NaTl-type LiGa: theory against experiment

Lattice constant a
- measured: 6.2 Å (NaTl type)
- measured: 6.208 Å (NaTl type (B32))
- calculated, GGA-PBEsol: 6.151 Å
- calculated, r²SCAN: 6.167 Å
- calculated, GGA-PBE: 6.254 Å

Formation energy
- measured: -69 kJ/mol, or -0.36 eV per atom (formation enthalpy, by direct reaction calorimetry)
- calculated, RPBE: -0.299 eV/atom
- calculated, PET-OMAD-S (machine-learned potential): -0.343 eV/atom
- calculated, SevenNet-l3i5 (machine-learned potential): -0.319 eV/atom
- calculated, r2SCAN+rVV10: -0.362 eV/atom
- calculated, MACE-MPA-0 (machine-learned potential): -0.331 eV/atom
- calculated, DFT-LDA: -0.386 eV/atom
- calculated, GGA-PBEsol: -0.342 eV/atom
- calculated, the RPA on formation and cohesion (on PBEsol's orbitals): -0.35 eV/atom
- calculated, r²SCAN: -0.365 eV/atom
- calculated, PET-OMat-S (machine-learned potential): -0.326 eV/atom
- calculated, PBEsol+D3(BJ): -0.388 eV/atom
- calculated, SevenNet-0 (machine-learned potential): -0.315 eV/atom
- calculated, GGA-PBE: -0.327 eV/atom

Volume
- measured: 14.67 Å³/atom (diffraction)
- calculated, PBE+D3(BJ): 14.28 Å³/atom
- calculated, GGA-PBEsol: 14.55 Å³/atom
- calculated, PET-MAD-S 1.6 (machine-learned potential): 14.75 Å³/atom
- calculated, DFT-LDA: 14.01 Å³/atom
- calculated, WC: 14.88 Å³/atom
- calculated, GGA-PBE: 15.33 Å³/atom
- calculated, r²SCAN: 14.69 Å³/atom
- calculated, BLYP: 16.32 Å³/atom
- calculated, SevenNet-l3i5 (machine-learned potential): 15.34 Å³/atom
- calculated, optB86b-vdW: 14.97 Å³/atom
- calculated, r2SCAN+rVV10: 14.53 Å³/atom
- calculated, RPBE: 16.15 Å³/atom
- calculated, SevenNet-0 (machine-learned potential): 15.4 Å³/atom
- calculated, PET-OMAD-S (machine-learned potential): 14.57 Å³/atom